First-principles data

Task: estimate the LAK result for KCo2In9 (P6/mmm) (remark: doubtful: it includes the strain energy of another functional's geometry).
Answer: formation energy -0.02 eV/atom

Q: What does PET-OMat-S+D3(BJ) (machine-learned potential) give for orthorhombic ordered W0.25Mo0.75S2 (Imm2) (ε_biax = -0.5% in the (010) plane)?
A: The energy relative to the unstrained cell is 0.691 meV/atom and the mean in-plane stress, positive in tension is -1.316 GPa.

Q: What does DFT (PBE) give for orthorhombic MoW2S9 (Cmmm) (at a pressure of 2 GPa)?
A: The volume is 27.5 Å³/atom.

Task: estimate the DFT (PBEsol) result for monoclinic Pb3ZrTi2O9 (Pm) (ε_[010] = -1%, uniaxial).
Answer: lattice constant a 5.832 Å, lattice constant b 3.920 Å, lattice constant c 8.959 Å, density 7.974 g/cm³, mean distance to the nearest neighbour 2.015 Å and shortest distance from Zr to its first shell of neighbours 1.959 Å

Task: estimate the DFT (PBEsol) result for tetragonal La2AlNiO6 (P4/mmm) (under biaxial strain of +1% in the (001) plane, other dimensions fixed) (remark: doubtful).
Answer: density of states within about 0.2 eV of the Fermi level 0.099 states/eV per atom, spin polarisation near the Fermi level 0.46 % and largest spin moment on one atom 0.152 μB

Task: estimate the DFT (PBEsol) result for monoclinic ordered Mg0.5Hg0.25Zn0.25S (Cm).
Answer: mean distance from the S site to its 4 nearest neighbours 2.442 Å

Q: What does PBE+U give for orthorhombic GdMo2Os4Fe6 (Immm)?
A: The lattice constant a is 5.081 Å, the lattice constant b is 8.727 Å and the lattice constant c is 8.736 Å.

Task: estimate the DFT (PBE) result for monoclinic Hf3Si3N8 (Pm).
Answer: volume 13.5 Å³/atom

Task: estimate the PET-OMAD-S (machine-learned potential) result for trigonal SnSi5 (P3m1).
Answer: elastic constant C44 32.63 GPa

Q: What does DFT-LDA give for rhombohedral SrRu2HfO6 (R32) (using the SrAl2HfO6 cell parameters)?
A: The calculated band gap is 0.00 eV.

Q: What does r2SCAN meta-GGA give for monoclinic TiSiC2 (Pm) (remark: doubtful)?
A: The mean electron effective mass is 0.65 m_e.

Task: estimate the rev-vdW-DF2 result for monoclinic ordered Si0.5Ge2.5Sb4 (Pm) (remark: doubtful: it includes the strain energy of another functional's geometry).
Answer: formation energy 0.27 eV/atom

Q: What does PET-OMAD-S (machine-learned potential) give for InAlAsSb (R3m) (-1.5% uniaxial strain along [0001])?
A: The energy relative to the unstrained cell is 1.652 meV/atom and the uniaxial stress, positive in tension is -1.211 GPa.

Task: estimate the DFT-LDA result for AlBNAs (Pmm2) (at 12 GPa).
Answer: volume 11.0 Å³/atom

Task: estimate the DFT (PBE) result for orthorhombic Na2YTe2F (Cmmm).
Answer: volume 29.0 Å³/atom

Task: estimate the DFT (PBE) result for trigonal CrCdSTe (P3m1) (ε_[1-100] = +1%, uniaxial).
Answer: density of states within about 0.2 eV of the Fermi level 0.556 states/eV per atom, mean Fermi velocity 3.446 10⁵ m/s, spin polarisation near the Fermi level 1.87 % and largest spin moment on one atom 3.005 μB

Task: estimate the DFT-LDA result for trigonal In2AlN3 (P-3m1).
Answer: volume 10.8 Å³/atom

Task: estimate the DFT (PBE) result for IrPd (P-3m1).
Answer: volume 14.8 Å³/atom

Q: What does vdW-DF-C09 give for theophrastite (H2NiO2)?
A: The elastic constant C44 is 51.83 GPa, the largest spin moment on one atom is 1.581 μB and the Poisson's ratio (Hill average) is 0.260.
In experiments on it, the ordered moment is 2 μB (beta, brucite type, powder, for Ni, neutron diffraction).

Q: What does r2SCAN+rVV10 give for In2SeS (Pm) (Pm order with 50% unlike pairs)?
A: The calculated band gap is 0.87 eV.

Task: estimate the PBE+SOC result for löllingite-type RuAs2 (ε_[010] = +0.75%, uniaxial).
Answer: energy relative to the unstrained cell 0.981 meV/atom and uniaxial stress, positive in tension 2.433 GPa

Task: estimate the PET-OMAD-S (machine-learned potential) result for tetragonal Ag3Al5 (P4/mmm) (under biaxial strain of +3% in the (001) plane, other dimensions fixed).
Answer: energy relative to the unstrained cell 17.52 meV/atom and mean in-plane stress, positive in tension 5.460 GPa

Task: estimate the DFT (PBEsol) result for tetragonal Sr3HfMn2O9 (P4mm) (under biaxial strain of -2.25% in the (001) plane, other dimensions fixed).
Answer: net magnetic moment 0.01 μB/atom

Q: What does PBE+U give for AgCrSe2 (R3m) (+0.5% biaxial strain in the (0001) plane)?
A: The volume is 22.2 Å³/atom.
Experiment gives unstrained AgCrSe2 (R3m) a volume of 20.66 Å³/atom (4 K, diffraction).

Q: What does DFT (PBE) give for orthorhombic ordered NiGe0.5Si0.5 (Pmc2_1) (ε_biax = -0.5% in the (100) plane)?
A: The volume is 12.9 Å³/atom.

Q: What does DFT (PBE) give for alpha-GaPO4 (P3_121) (ε_biax = +2% in the (0001) plane)?
A: The energy relative to the unstrained cell is 1.770 meV/atom and the mean in-plane stress, positive in tension is 1.300 GPa.

Task: estimate the DFT (PBEsol) result for tetragonal Sn4ZnSe5 (I4/mmm) (at a pressure of 1.5 GPa) (remark: doubtful).
Answer: density of states within about 0.2 eV of the Fermi level 0.102 states/eV per atom

Task: estimate the SCAN result for tetragonal Ruddlesden-Popper Sr3Hf2O7 (I4/mmm) (at 6 GPa).
Answer: hole mass (harmonic mean over directions) 1.366 m_e

Q: What does DFT (PBE) give for orthorhombic ordered Hf0.5Ti0.5O2 (Pmmn) (at a pressure of 10 GPa)?
A: The longest distance from Ti to its first shell of neighbours is 1.957 Å and the change in volume is -5.483 %.

Task: estimate the DFT (PBE) result for Mg2HfZrO6 (Fm-3m).
Answer: mean electron effective mass 0.24 m_e

Q: What does BLYP give for cubic CoPd3 (Pm-3m)?
A: The net magnetic moment is 0.77 μB/atom.
Experiment gives CoPd3 (alloy, Fm-3m) a saturation moment per atom of 0.85 μB (magnetic induction).

Task: estimate the DFT (PBE) result for orthorhombic HfMoSi (Pnma).
Answer: density of states within about 0.4 eV of the Fermi level 0.447 states/eV per atom